Simulation summary

| formula | space group | system | observed | functional | remark | result |
|---|---|---|---|---|---|---|
| trigonal PtCu3Al6 | P3m1 | - | - | EAM (force field) | - | lowest optical-branch frequency at the BZ center (negative for an imaginary mode) 38.41 cm-1 |
| orthorhombic antiperovskite Sr3SiO | - | +4.5% shear strain between [010] and [001] | - | DFT-PBEsol | doubtful: the gap is so narrow that the bands may be inverted | CBM effective mass 0.12 m0 |
| Ge3Sn2Se2Te3 | C2/m | - | - | DFT-PBEsol | - | bulk modulus B 52 GPa |
| tetragonal FeCo8 | I4/mmm | - | - | SevenNet-l3i5 (machine-learned potential) | - | atomic volume 11.0 Å^3/atom |
| tetragonal Sr2NiO3Br | P4/nmm | - | - | DFT-PBEsol | - | single-crystal elastic constant C13 15.84 GPa; single-crystal elastic constant C33 21.96 GPa; single-crystal elastic constant C44 16.10 GPa; highest spin magnetic moment among all atomic sites 0.619 μ_B; ν (Hill average) 0.204; longitudinal acoustic velocity (polycrystalline average) 3.700 km/s |
| triclinic C22H10Cl4N2 | P-1 | at 4 GPa | - | r2SCAN+rVV10 | doubtful | directionally averaged hole effective mass (harmonic mean) 1.381 m0 |
| triclinic ordered Ta1.5Nb0.5Ru | P1 | - | - | DFT-PBEsol | doubtful: the cells may differ in a second way, such as a distortion that only some of them made, so their differences needn't come from the stated change | mean density of states in a window of roughly ±0.4 eV centred on EF 0.735 states/eV per atom; energy relative to the Amm2 ordering -2.036 meV per atom |
| C4HN5 | P21/c | at 4 GPa | C4HN5 (P21/c) at ambient pressure: volume = 12.72 Å³/atom (200 K, diffraction) | rVV10 | - | atomic volume 10.5 Å^3/atom |
| beta-InSe | P63/mmc | - | band gap = 1.34 eV (12 K, photoluminescence) | evGW@r2SCAN | - | calculated bandgap 1.56 eV |
| trigonal VMo2Se2Te4 | P3m1 | - | - | rVV10 | - | highest spin magnetic moment among all atomic sites 1.060 μ_B |
| tetragonal Cu2ZnSnS4 | I-42m | +2.25% uniaxial strain along [110] | - | DFT-PBEsol | - | E_strain 2.527 meV per atom; uniaxial stress σ (positive in tension) 1.922 GPa |
| SnBiS | C2/m | - | - | r2SCAN+rVV10 | - | atomic volume 30.1 Å^3/atom |
| SrGaAlSe4 | P4/nbm | - | - | SG4 | - | directionally averaged hole effective mass (harmonic mean) 0.683 m0 |
| monoclinic Mn2CrSe6 | C2/m | - | - | rev-vdW-DF2 | - | mean density of states in a window of roughly ±0.2 eV centred on EF 0.449 states/eV per atom; spin polarization around the Fermi energy 19.80 %; highest spin magnetic moment among all atomic sites 2.906 μ_B |
| monoclinic Ni3Ag6InSb | Cm | - | - | DFT (r2SCAN) | - | lattice parameter a 8.650 angstrom; unit-cell parameter b 4.064 angstrom; lattice constant c 10.63 angstrom; crystallographic density Dx 9.895 g/cc; average distance from each atom to its closest neighbor 2.735 angstrom; ∠(a, c) of the conventional cell 107.9 ° |
| trigonal Sb2Ga2SSe5 | P-3m1 | +1% uniaxial strain along [11-20] | - | rev-vdW-DF2 | - | atomic volume 24.1 Å^3/atom |
| orthorhombic NbTa5Mo6 | Immm | on the lattice of NbW5Mo6 | - | DFT (r2SCAN) | - | average distance from each atom to its closest neighbor 2.741 angstrom; mean Ta-site bond distance (CN = 8) 2.745 angstrom |
| tetragonal CuHfN2 | I41/amd | - | - | AM05 | - | mean density of states in a window of roughly ±0.2 eV centred on EF 0.431 states/eV per atom |
| zircon-type LuVO4 | - | - | volume = 12.80 Å³/atom (298 K, diffraction) | DFT-PBEsol | - | atomic volume 12.7 Å^3/atom |
| orthorhombic VFeCoNi | Pmmm | - | - | DFT-PBEsol | doubtful | bulk modulus B 235 GPa |
| cubic GeP2 | Pa-3 | - | - | DFT (r2SCAN) | - | crystallographic density Dx 4.228 g/cc; average distance from each atom to its closest neighbor 2.252 angstrom; lattice parameter a 5.957 angstrom; mean radius of the first coordination shell around the phosphorus site 2.118 angstrom |
| tetragonal SrPtSn2Ge | I4mm | - | - | hybrid DFT (HSE06) | - | calculated bandgap 0.00 eV |
| monoclinic PbGeBr4 | C2/m | - | - | DD-r2SCANH | - | calculated direct band gap 3.667 eV |
| Ti5ZnGa2 | I4/mmm | - | - | DFT (r2SCAN) | - | mean density of states in a window of roughly ±0.2 eV centred on EF 0.880 states/eV per atom |